DFT results

HSE06+D3 gives C7H4Br2O (P21/m) (-1.5% biaxial strain in the (010) plane) a cell volume per atom of 13 Å3/atom. When unstrained C7H4Br2O (P21/m) is measured, the volume is 12.96 Å³/atom (123 K, diffraction). SevenNet-0 (machine-learned potential) gives B7 N5 P2 (R3m) (under biaxial strain of -0.75% in the (11-20) plane) a cell volume per atom of 7 Å3/atom. EAM (force field) gives Co1 Cu2 (I4/mmm) a cell volume per atom of 12 Å3/atom. PET-OMAD-S (machine-learned potential) predicts that In2 O7 Si2 (C2/m) has a cell volume per atom of 12 Å3/atom. Experiment gives it a volume of 11.89 Å³/atom (300 K, diffraction). r²SCAN predicts that Ba7Sb3N2 (I4/mmm) (at 3 GPa) has a cell volume per atom of 33 Å3/atom. BEEF-vdW predicts that LaPt (P63/mmc) has a cell volume per atom of 28 Å3/atom. MACE-MPA-0 (machine-learned potential) predicts that ordered GaTe$_{0.5}$S$_{0.5}$ (P4/mmm) has a cell volume per atom of 23 Å3/atom. r2SCAN+D3(BJ) predicts that Mo3 Se6 Ta1 Te2 (Cm) has a cell volume per atom of 22 Å3/atom. GGA-PBEsol gives Cu2CdSiSe2Te2 (Fmm2) a cell volume per atom of 25 Å3/atom. GGA-PBEsol gives Nb (Cccm) a cell volume per atom of 18 Å3/atom. Measurements on Nb (Im-3m) find a volume of 18.07 Å³/atom (diffraction). r2SCAN0 predicts that LiTaO2 (P63/mmc) has a cell volume per atom of 9 Å3/atom. r2SCAN+D3(BJ) gives SeO2 (P212121) (at 2 GPa) a cell volume per atom of 13 Å3/atom. Experiment gives SeO2 (P42/mbc) at ambient pressure a volume of 14.75 Å³/atom (286 K, diffraction). r2SCAN+D3(BJ) gives Mo1 Nb1 Se6 W1 (Cm) a cell volume per atom of 21 Å3/atom. HSE predicts that In1 O4 Ta1 (C2) has a cell volume per atom of 12 Å3/atom. Experimentally, In1 O4 Ta1 (P2/c) has a volume of 11.98 Å³/atom (diffraction). GGA-PBEsol predicts that CdCr2VO6 (R3) (R3 order with 38% unlike pairs) has a cell volume per atom of 10 Å3/atom. r²SCAN gives Ag2 Al1 F6 Na1 (Fm-3m) (P = 1.5 GPa) a cell volume per atom of 12 Å3/atom. PET-OMat-S (machine-learned potential) predicts that Ge1 N1 Nd3 (Pm-3m) has a cell volume per atom of 24 Å3/atom. GGA-PBEsol gives Pb4 Po3 Te1 (Pm-3m) a cell volume per atom of 35 Å3/atom. SevenNet-l3i5 (machine-learned potential) predicts that Al3 O2 S1 Y9 (P-3m1) has a cell volume per atom of 22 Å3/atom. SevenNet-l3i5 (machine-learned potential) predicts that Cr1 Mn1 Ta2 (Fm-3m) has a cell volume per atom of 15 Å3/atom. r2SCAN+D3(BJ) gives Li2TiCl6 (P-31m) a cell volume per atom of 21 Å3/atom. HSE gives I3 In1 K1 (R3) a cell volume per atom of 46 Å3/atom. GGA-PBEsol gives Ti2 W5 (C2/m) (ε_[010] = +1.6%, uniaxial) a cell volume per atom of 16 Å3/atom. r²SCAN predicts that Al1 Ni4 Ti2 Zn1 (P-3m1) (ε_[1-100] = -2.4%, uniaxial) has a cell volume per atom of 13 Å3/atom.